Calculated properties

At the PBEsol level, the (110) facet of TiTaGe2Si2 in F222, no. 22 (4.2 Å film) shows an E_surf of 1.51 J/m^2.

In the lab, bulk GaAs (F-43m) shows a band gap of 1.42 eV (300 K, bulk). According to PBEsol, the (11-20) surface of wurtzite GaAs in P63mc (6.0 Å film) has a calculated Eg of 0.81 eV.

At the r2SCAN level, a 2D sheet of ScBiSb2Te6 shows a lattice parameter a of 4.274 Å, a lattice parameter b of 7.497 Å and a geometric thickness (center to center of the outermost atoms) of 7.352 Å.

According to PET-OMat-S (machine-learned potential), a neutral vacancy on the Zn sublattice (V_Zn) in ordered Cd0.5Zn0.5GeO3 in R3, no. 146 (40-atom cell, from the pure elements) has a formation energy of 5.10 eV.

According to r2SCAN, AgTe2Se in I4/mmm (remark: doubtful) has a DOS within ~0.4 eV of EF of 0.458 states/eV per atom.

At the PW91 level, the (010) facet of ordered In0.5Ga0.5P0.5As0.5 in Cm, no. 8 (4.1 Å film) shows an ionisation energy of 5.24 eV.

Measurements on LiGaS2 (Pna21) find a = 6.513, b = 7.863, c = 6.218 Å (diffraction, on the paper's own axes). According to r2SCAN, β-NaFeO2-type lithium thiogallate has a lattice parameter a of 6.529 Å, a lattice parameter b of 7.862 Å and a c-axis lattice parameter of 6.241 Å.

Experimentally, GaAlO3 (alloy, R-3c) has a band gap of 6.45 eV (film, XPS energy-loss onset). According to HSE06@PBE, GaAlO3 in R-3, no. 148 has a calculated Eg of 5.47 eV.

According to r2SCAN, the (010) facet of HfPtSi2 in Pmn2_1, no. 31 (5.7 Å film) has a DOS within ~0.2 eV of EF of 0.451 states/eV per atom.

At the PBEsol level, the (11-20) surface of ZrTiC in R3m (4.8 Å film) shows a DOS within ~0.2 eV of EF of 1.087 states/eV per atom.

According to PBE, a neutral vacancy on the Ta sublattice (V_Ta) in rock salt tantalum carbide in Fm-3m, no. 225 (32-atom cell) has a DOS within ~0.4 eV of EF of 0.312 states/eV per atom.

According to HSE06@PBE, Ga substituting for In (Ga_In) in cesium silver indium chloride double perovskite (1 in 4) has a calculated largest gap near EF of 2.267 eV and a calculated energy gap between occupied and unoccupied states of 2.267 eV.